Computed values

| crystal | space group | method | result |
|---|---|---|---|
| Sn₄S₅ | I4/m, tetragonal | r2SCAN+rVV10 | cell volume per atom 24.0 Å3/atom |
| ScGeO | P4/nmm | DFT-r2SCAN | shear modulus 26 GPa; E 71 GPa |
| ZrBaN₂ | P4/nmm, tetragonal | DFT-r2SCAN | formation energy -1.54 eV/atom |
| GdAuZn2 | Cmcm | DFT-PBEsol | B_0 95 GPa |
| BeHfB (0001) surface | P6₃/mmc, hexagonal | DFT-r2SCAN | surface energy per unit area 2.91 J m⁻² |
| AlZnAsS (010) surface | Pca2₁, orthorhombic | DFT-r2SCAN | surface energy per unit area 0.37 J m⁻² |
| GaZn₂O₂N | Cmc2₁, orthorhombic | r2SCAN+rVV10 | formation energy -1.34 eV/atom |
| MgCN₃H₃ | P6₃/m, hexagonal | a hybrid's calculation of manganese's light (HSE06 ΔSCF on r2SCAN+U's structure, scaled to measurement) | Mn²⁺ emission energy 1.38 eV |